Calculated properties

With MACE-MPA-0 (machine-learned potential), we obtain for Sr2HfZrO6 (I4/m) an average volume per atom of 14.2 A^3/atom.
Calculations on ZrPtSe4 (P-3m1, no. 164) with PBE+D3(BJ) yield a ΔEf of -0.85 eV atom⁻¹.
Calculations on SiC (silicon carbide) (P3m1, no. 156) (at a pressure of 1.5 GPa) with EDIP (force field) yield an average volume per atom of 10.3 A^3/atom. In the lab, SiC (R3m) at ambient pressure shows a volume of 10.36 Å³/atom (diffraction).
With PBEsol, we obtain for MgScGaSnN4 (Pm, no. 6) ((100)-plane biaxial strain: +3.6%) an average volume per atom of 13.7 A^3/atom.
Calculations on Li2LuCl5 (I4/m, no. 87) (uniaxial strain ∥ [110]: -2.25%) with LDA yield a lattice parameter c of 5.240 Å, a crystal density of 3.608 g/cm^3, an average nearest-neighbor distance of 2.345 Å, a distance from chlorine to the closest atom in its first coordination shell of 2.268 Å, a longest Cl bond length in the first coordination shell of 2.620 Å and an avg. transverse strain εT of 0.643 %.
Calculations on Zr2Nb3C2N3 (I4mm) (+3% biaxial strain in the (100) plane) with PBE yield a density of electronic states g(E) within roughly 0.2 eV on either side of the Fermi level of 0.381 states/eV per atom, a strain-induced change in total energy of 30.06 meV atom⁻¹ and an average in-plane stress (tensile positive) of 13.39 GPa.
Calculations on InScO3 (R3c, no. 161) (at a pressure of 5 GPa) with PBEsol yield a calculated bandgap of 2.97 eV.
Calculations on MgCrO2 (R-3m) with HSE03 (remark: not the ground state) yield a total magnetic moment per atom of 0.50 μB/atom.
Calculations on 3R-MoSSe ((0001)-plane biaxial strain: -2%) with optB88-vdW (remark: without LO-TO splitting) yield a highest-frequency Γ mode without LO–TO splitting of 428 cm^-1. In the lab, MoSSe (Janus 2H-type monolayer, P3m1) shows a highest zone-centre phonon of 441 cm⁻¹ (monolayer, 298 K, Raman).
Calculations on TaCrN2 (P4/mmm) (+1.5% biaxial strain in the (001) plane) with PBEsol yield a density of electronic states g(E) within roughly 0.2 eV on either side of the Fermi level of 0.452 states/eV per atom, an average Fermi velocity of 6.125 10⁵ m/s, a spin polarization around the Fermi energy of 9.23 %, a maximum local spin moment of 2.345 Bohr magnetons, a strain-induced change in total energy of 8.911 meV atom⁻¹ and an average in-plane stress (tensile positive) of 9.867 GPa.
With PBE+U, we obtain for Ba3YNiO6 (R-3c, no. 167) a cell parameter a of 10.34 Å and a lattice parameter c of 11.56 Å.
With r²SCAN, we obtain for GaIn6P7 (R3m) an average volume per atom of 25.0 A^3/atom.
Calculations on HfZrTiO6 (P3m1, no. 156) with PBE yield a ΔEf of -3.20 eV atom⁻¹.
Calculations on MnFe4 (I4/mmm, no. 139) ((001)-plane biaxial strain: +2%) with LDA (VWN) yield a total magnetic moment per atom of 0.00 μB/atom.
With rev-vdW-DF2, we obtain for Nb2WMoSe8 (Imm2, no. 44) an average volume per atom of 21.2 A^3/atom.
Calculations on BaHfPBi (R3m, no. 160) with PBE yield a crystal density of 7.962 g/cm^3, an average nearest-neighbor distance of 2.900 Å, a cell parameter a of 4.109 Å, a lattice parameter c of 23.78 Å and an average distance from the P site to its 3 nearest neighbors of 2.677 Å.
Calculations on 1T-nickel ditelluride ((0001)-plane biaxial strain: +2%) with LDA yield an average volume per atom of 22.2 A^3/atom. Measurements on unstrained NiTe2 (P-3m1) find a volume of 22.94 Å³/atom (diffraction).
With MACE-MPA-0 (machine-learned potential), we obtain for NaAsF6 (Fm-3m) an average volume per atom of 17.4 A^3/atom.
Calculations on rock-salt TiC (Fm-3m) (+3% biaxial strain in the (111) plane) with PBE yield a calculated bandgap of 0.00 eV.
Calculations on BaAl2SnO6 (R32, no. 155) with HSE06@PBE yield a calculated direct gap Eg,dir of 1.718 eV.
With SevenNet-l3i5 (machine-learned potential), we obtain for Ti3Sn (Pm-3m, no. 221) (uniaxial strain ∥ [001]: +0.75%) an average volume per atom of 18.1 A^3/atom.
With PBE+U, we obtain for Ba4SrV5O14 (P-3m1, no. 164) a calculated band gap on the k-point mesh, which may exceed the true gap (0 if below 0.1 eV) of 0.83 eV.
With PBEsol, we obtain for 2H-aluminum nitride (uniaxial strain ∥ [0001]: +2%) a cell parameter a of 3.103 Å, a lattice parameter c of 5.088 Å, a crystal density of 3.208 g/cm^3, an average nearest-neighbor distance of 1.897 Å, a distance from nitrogen to the closest atom in its first coordination shell of 1.897 Å and a longest N bond length in the first coordination shell of 1.921 Å. In experiments on unstrained AlN (P63mc), a = 3.111, c = 4.98 Å and the density is 3.255 g/cm³ (ceramic, 98-99.8% purity).
Calculations on trigonal Te (P3221) (+1.6% uniaxial strain along [11-20]) with LDA (remark: without LO-TO splitting) yield a highest-frequency Γ mode without LO–TO splitting of 127 cm^-1. In experiments on unstrained Te (hexagonal (trigonal) tellurium, P3121), the highest zone-centre phonon is 141.1 cm⁻¹ (Raman).